When Cs$_2$CaH$_4$ (I4/mmm, no. 139) is calculated with r²SCAN+rVV10, the density is 3.23 g/cm³, the energy above competing phases is -3 meV/atom and the cohesive energy is 2.35 eV/atom. We ran r2SCAN on BaMg3Ga2Ge2O10Cl2 (C2) and found that its formation energy is -2.42 eV/atom. When Cs$_2$TeF$_6$ (Fm$\bar{3}$m, no. 225) is calculated with r²SCAN+rVV10, the shear modulus is 6 GPa and the Young's modulus is 16 GPa. When CaMgCd$_2$Te$_4$ (I$\bar{4}$, no. 82) is calculated with r2SCAN, the calculated band gap is 2.18 eV. We ran r²SCAN+rVV10 on the (10$\bar{1}$7) La$_2$SbS surface (R$\bar{3}$m, no. 166) and found that its surface energy is 0.90 J/m2. We ran r²SCAN+rVV10 on PbZnF$_6$ (R$\bar{3}$, no. 148) and found that its bulk modulus is 37 GPa. When Ca$_2$NiO$_4$ (Cmce, no. 64) is calculated with r2SCAN, the formation energy is -2.27 eV/atom. We ran HSE06 on AgZn$_2$AlSe$_4$ (I$\bar{4}$2m, no. 121) and found that its formation energy is -0.81 eV/atom. We ran r²SCAN+rVV10 on SnS (tin monosulfide) (I$\bar{4}$, no. 82) and found that its density is 4.48 g/cm³, its energy above competing phases is 133 meV/atom and its cohesive energy is 3.66 eV/atom. As measured, SnS (Pnma) has a cohesive energy of 682 kJ/mol (heats of formation). As measured, SnS (herzenbergite, Pnma) has a density of 5.22 g/cm³. When RhBi$_2$ (P31m, no. 157) is calculated with r2SCAN, the magnetic moment is 0.00 μB/atom. When TaNbAu2 (P4mm) is calculated with r2SCAN (remark: the magnetic order is undecided), the magnetic moment is 0.00 μB/atom. When the (001) surface of LaCoGe (P4/nmm) is calculated with PBEsol, the work function is 2.11 eV. We ran r2SCAN on the (10$\bar{1}$4) BaCaNI surface (R3m, no. 160) and found that its surface energy is 0.24 J/m2. When Be$_3$Al$_2$Si$_3$As$_8$ (P$\bar{4}$, no. 81) (no spin) is calculated with HSE06, the volume is 19.9 Å³/atom. We ran r²SCAN+rVV10 on Al$_{19}$O$_{24}$ (R$\bar{3}$, no. 148) and found that its magnetic moment is 0.00 μB/atom. When InI (Pnma) is calculated with HSE06+D3, the magnetic moment is 0.00 μB/atom. We ran an estimate of Ce³⁺'s light (PBEsol ΔSCF and a learned potential's force constants, scaled to measurement) on K$_5$La$_4$HO$_8$ (P$\bar{1}$, no. 2) (site: La1) and found that its estimated energy of Ce³⁺'s 5d-4f emission is 1.21 eV. When TaS$_5$ (P2$_1$/m, no. 11) is calculated with r²SCAN+D4, the formation energy is -0.54 eV/atom. We ran r²SCAN+rVV10 on Bi2In11Se16 (R-3m) and found that its volume is 27.9 Å³/atom. We ran r2SCAN on Be$_4$ZrN$_4$ (P4/nbm, no. 125) and found that its volume is 8.2 Å³/atom. We ran HSE06, as a correction to r²SCAN+rVV10 on the (110) surface plane of InN (indium nitride) (Pm$\bar{3}$n, no. 223) and found that its ionisation energy by HSE06 is 5.66 eV and its electron affinity by HSE06 is 4.69 eV. Measurements on InN (P63mc) find an electron affinity of 5.8 eV (approximate). We ran derived from HSE06, and from the study of self-trapping (r²SCAN, with the carrier's self-interaction removed), with any spin-orbit correction on BaLa$_2$O$_4$ (Fd$\bar{3}$m, no. 227) and found that its calculated band gap, with any spin-orbit shift, less the depth of the self-trapped hole's level is 3.56 eV. We ran r²SCAN+rVV10 on ordered LiIn$_{0.5}$Al$_{0.5}$Te$_{0.5}$Se$_{1.5}$ (Pc, no. 7) and found that its shear modulus is 16 GPa and its Young's modulus is 41 GPa. We ran the study of doping limits (r²SCAN, against HSE06's band edges) on LiCuO (I4/mmm, no. 139) and found that its p-type doping limit above the valence-band top is 0.08 eV and its n-type doping limit below the conduction-band bottom is 0.43 eV. We ran r2SCAN on CaAgTlIn (Pnma, no. 62) and found that its formation energy is -0.35 eV/atom. When Ag$_2$TiTe$_3$ (C2/m, no. 12) is calculated with r²SCAN+rVV10, the formation energy is -0.32 eV/atom. When Li$_2$Nb$_3$O$_6$ (P$\bar{3}$1m, no. 162) is calculated with r2SCAN, the shear modulus is 70 GPa and the Young's modulus is 175 GPa. We ran HSE06 on Be7Si11C4N14 (Pmc21) and found that its formation energy is -1.05 eV/atom. We ran r2SCAN on Ba$_2$HfNbC$_2$ON (Pmma, no. 51) and found that its magnetic moment is 0.00 μB/atom. When KAgMgSnO$_4$ (P2$_1$/m, no. 11) is calculated with r2SCAN, the volume is 13.4 Å³/atom. We ran r2SCAN on the (001) Mn$_2$FeRh$_4$Sn surface (Pmmn, no. 59) and found that its surface energy is 1.56 J/m2. When CuAlO$_2$ (copper aluminum oxide) (P4$_1$2$_1$2, no. 92) is calculated with the study of doping limits (r²SCAN, against HSE06's band edges), the n-type doping limit below the conduction-band bottom is 1.81 eV and the p-type doping limit above the valence-band top is -0.08 eV.